First-principles data

[vdW-DF] Y2NP (P4/nmm), at 2 GPa: volume = 20.4 Å³ per atom
[DFT (PBEsol)] Pt5Cu2Al7 (Cmmm), -1.6% biaxial strain parallel to (001): volume = 13.8 Å³ per atom
[PET-OMAD-S (machine-learned potential)] CN (P63mc): volume = 5.5 Å³ per atom
[PET-OMAD-S (machine-learned potential)] In4Cd3 (R-3m), P = 4.5 GPa: volume = 22.2 Å³ per atom
[HSE06 hybrid DFT] Y2PdZn (P4/mmm): volume = 22.2 Å³ per atom
[r2SCAN+D3(BJ)] Sn2SSe3 (P-1): volume = 25.9 Å³ per atom
[rev-vdW-DF2] In7GaSe4S4 (P3m1), at 1 GPa: volume = 26.8 Å³ per atom
[PBEsol+D3(BJ)] Na3TeF (Pm-3m): volume = 19.0 Å³ per atom
[r2SCAN meta-GGA] Ca3Ni7SiGe (R-3m), R-3m atomic arrangement with 0% mixed pairs: volume = 14.8 Å³ per atom
[DFT-LDA] Sb3S4 (R-3m): volume = 22.9 Å³ per atom
[MACE-MPA-0 (machine-learned potential)] Cu12Zn3Sn (P4/mmm): volume = 13.0 Å³ per atom
[PET-OMat-S (machine-learned potential)] SrP3 (C2/m): volume = 22.3 Å³ per atom
[PET-OMat-S (machine-learned potential)] PbGe3 (P-4m2), -0.5% biaxial strain parallel to (110): volume = 28.4 Å³ per atom
[DFT-LDA] NaHSe (P4/nmm): volume = 19.1 Å³ per atom
[DFT (PBEsol)] Nb9AsO25 (P4/n), under uniaxial strain of -1.5% in the [110] direction: volume = 13.4 Å³ per atom
[HSE06 hybrid DFT] ScAlSi2 (P-3m1): volume = 17.7 Å³ per atom
[r2SCAN meta-GGA] D022 VNi3 (I4/mmm): volume = 10.9 Å³ per atom [measured: volume = 11.31 Å³/atom (diffraction)]
[r2SCAN meta-GGA] thortveitite-type In2Ge2O7, -3.6% biaxial strain parallel to (100): volume = 12.5 Å³ per atom [measured: unstrained In2Ge2O7 (C2/m): volume = 12.54 Å³/atom (diffraction)]
[DFT (PBEsol)] AuCuBrI (P3m1): volume = 27.0 Å³ per atom
[r2SCAN meta-GGA] KHF2 (R-3m): volume = 16.9 Å³ per atom [measured: KHF2 (I4/mcm): volume = 13.68 Å³/atom (diffraction)]
[TPSS] trirutile-type MgTa2O6, -4.5% biaxial strain parallel to (001): volume = 11.0 Å³ per atom [measured: unstrained MgTa2O6 (P42/mnm): volume = 11.38 Å³/atom (diffraction)]
[DFT (PBEsol)] RbCaRhF6 (F-43m): volume = 13.9 Å³ per atom
[MACE-MPA-0 (machine-learned potential)] LaIr3Ni2 (P6/mmm): volume = 16.7 Å³ per atom
[r2SCAN meta-GGA] Ti4IrNi3 (R-3m), +1.6% biaxial strain parallel to (0001): volume = 13.9 Å³ per atom